Ta3Mo5 (space group Imm2), 2 GPa; DFT (PBEsol); computed Eg: 0.0 eV
La3Co2N6 (space group I4/mmm); PET-OMat-S (machine-learned potential); lowest optical-branch frequency at the BZ center (negative for an imaginary mode): 37.23 cm-1
Sn2Zn3Se2Te3 (space group Imm2); DFT (PBEsol); DOS within ~0.2 eV of EF: 0.246 states/eV per atom
GdInCl6 (space group C2/c); Hartree-Fock; computed Eg: 12.4 eV
HfPdSb (space group P-62m), under biaxial strain of -0.5% in the (0001) plane; rMS-RPBEl; DOS within ~0.2 eV of EF: 0.739 states/eV per atom; strain energy per atom: 0.547 meV atom⁻¹; mean biaxial stress (tension positive): -0.769 GPa
In3Sc2N5 (space group C2/m), +3% [001] uniaxial strain, lateral dimensions fixed; AK13; CBM effective mass: 0.21 m0
KCoO2 (space group P6_3/mmc); DFT (r2SCAN); average volume per atom: 11 Å^3/atom [measured: KCoO2 (P4/nmm): volume 14.36 Å³/atom (diffraction)]
Sn2ZnS3 (space group I4/mmm); r2SCAN+rVV10; lowest optical-branch frequency at the BZ center (negative for an imaginary mode): -140.4 cm-1
Mg3P2 (space group C2/m); DD-RSH-CAM; computed lowest direct bandgap: 2.431 eV [measured: Mg3P2 (Ia-3): band gap 1.6 eV (approximate value)]
wurtzite ZnSe (space group P6_3mc), +1.5% uniaxial deformation along [11-20]; DFT (PBEsol); CBM effective mass: 0.10 m0 [measured: unstrained ZnSe (F-43m): electron mass 0.16 m_e (298 K, density-of-states)]
COS (space group R3m), 1.5 GPa; r2SCAN+D3(BJ); average volume per atom: 18 Å^3/atom
Y5ScFe2O2 (space group Amm2); SOGGA (remark: doubtful: the run may have ended in a false, metastable or unconverged electronic or spin state); net magnetic moment μ: 0.0 μB per atom